{"formula": "Ca4Pd3Zn", "sg": "Pmm2, #25", "xc": "SevenNet-0 (machine-learned potential)", "bulk modulus [GPa]": 43}
{"formula": "Pd4In2SnSb", "sg": "Pm, #6", "xc": "MACE-MPA-0 (machine-learned potential)", "remark": "doubtful: it relaxed to a cell whose proportions differ from the given one's by over 8%", "bulk modulus [GPa]": 74}
{"formula": "Dy3Zn3Si2Ge", "sg": "P-62m", "xc": "MACE-MPA-0 (machine-learned potential)", "bulk modulus [GPa]": 77}
{"formula": "LiIrGe2O6", "sg": "R3", "xc": "DFT-r2SCAN", "bulk modulus [GPa]": 184}
{"formula": "Zr4WMn5", "sg": "P4/mmm, #123", "xc": "DFT-PBEsol", "bulk modulus [GPa]": 183}
{"formula": "BiGaWO6", "sg": "P312, #149", "xc": "PET-OMAD-S+D3(BJ) (machine-learned potential)", "bulk modulus [GPa]": 141}
{"formula": "niobium(II) sulfide (NbS)", "sg": "Fm-3m, #225", "xc": "DFT-r2SCAN", "bulk modulus [GPa]": 168}
{"formula": "CsMg4N2As", "sg": "P4/mmm, #123", "xc": "PET-MAD-S 1.6 (machine-learned potential)", "bulk modulus [GPa]": 42}
{"formula": "Ni", "sg": "Fm-3m", "xc": "DFT-PBEsol", "bulk modulus [GPa]": 227, "experimental value": "bulk modulus = 183 GPa (polycrystal, 293 K)"}
{"formula": "MnCo2Ga3", "sg": "P4/mmm, #123", "xc": "DFT-r2SCAN", "bulk modulus [GPa]": 150}
{"formula": "Sc5PdGa4", "sg": "P4/mmm, #123", "xc": "DFT-HSE06", "bulk modulus [GPa]": 87}
{"formula": "ThSi2-type yttrium disilicide", "sg": "I41/amd, #141", "xc": "DFT-PBEsol", "bulk modulus [GPa]": 94}
{"formula": "TaPtNi2", "sg": "P4/mmm, #123", "xc": "DFT-r2SCAN", "bulk modulus [GPa]": 254}
{"formula": "Nb3Al2Mo4", "sg": "P-3m1, #164", "xc": "DFT-r2SCAN", "bulk modulus [GPa]": 191}
{"formula": "NbPt2", "sg": "Fd-3m, #227", "xc": "DFT-PBEsol", "bulk modulus [GPa]": 267}
{"formula": "Fe3ZnCd2", "sg": "P4/mmm, #123", "xc": "DFT-PBEsol", "bulk modulus [GPa]": 133}
{"formula": "NaSbTe2", "sg": "Amm2, #38", "case": "P1 order with 50% unlike pairs", "xc": "PET-OMat-S (machine-learned potential)", "bulk modulus [GPa]": 23}
{"formula": "RuPt2AgAl4", "sg": "Pmmm, #47", "xc": "MACE-MPA-0 (machine-learned potential)", "bulk modulus [GPa]": 171}
{"formula": "RuCu2Al3", "sg": "P-3m1", "xc": "DFT-PBEsol", "bulk modulus [GPa]": 159}
{"formula": "KAcCl4", "sg": "Fd-3m", "xc": "MACE-MPA-0 (machine-learned potential)", "bulk modulus [GPa]": 27}
{"formula": "Hf3Co2Pt2Si5", "sg": "Pmm2", "xc": "MACE-MPA-0 (machine-learned potential)", "bulk modulus [GPa]": 177}
{"formula": "Cu7Pb", "sg": "Fm-3m", "xc": "SevenNet-0 (machine-learned potential)", "bulk modulus [GPa]": 104}
{"formula": "W6PtAl", "sg": "Pm-3, #200", "xc": "MACE-MPA-0 (machine-learned potential)", "bulk modulus [GPa]": 326}
{"formula": "Al6N2P3Sb", "sg": "Pm, #6", "xc": "MACE-MPA-0 (machine-learned potential)", "bulk modulus [GPa]": 94}
{"formula": "MgPb3Se2Te2", "sg": "Cmm2, #35", "xc": "PET-MAD-S 1.6 (machine-learned potential)", "bulk modulus [GPa]": 36}
{"formula": "Sr2Sc2O5", "sg": "P4/mmm, #123", "xc": "DFT-PBEsol", "bulk modulus [GPa]": 122}
{"formula": "CoPdGeSi3", "sg": "R3m, #160", "case": "on the lattice of CoNiGeSi3", "xc": "DFT-PBEsol", "bulk modulus [GPa]": 237}
{"formula": "ZrNbSi4C6", "sg": "Pmm2, #25", "xc": "MACE-MPA-0 (machine-learned potential)", "bulk modulus [GPa]": 186}
{"formula": "HgZn5S5Se", "sg": "P3m1, #156", "xc": "PET-MAD-S 1.6 (machine-learned potential)", "bulk modulus [GPa]": 68}
{"formula": "Ru2RhAl", "sg": "P4/mmm, #123", "xc": "optPBE-vdW", "bulk modulus [GPa]": 228}
{"formula": "lithium niobate-type magnesium titanium trioxide", "xc": "SevenNet-0 (machine-learned potential)", "bulk modulus [GPa]": 151, "experimental value": "MgTiO3 (R-3): bulk modulus = 161 GPa (single crystal, high-pressure single-crystal X-ray diffraction)"}
{"formula": "ZrNi4Au4", "sg": "I4/mmm", "xc": "PET-OMat-S (machine-learned potential)", "bulk modulus [GPa]": 163}